Simulation summary

* AlP [No. 187]: MACE-MPA-0 (machine-learned potential) volume per atom 16.4 Å3/atom
* SZn [No. 186], (112̄0)-plane biaxial strain: +1.6%: PET-OMAD-S (machine-learned potential) volume per atom 19.6 Å3/atom [expt.: unstrained SZn (16-layer polytype, P63mc): volume = 19.78 Å³/atom (diffraction)]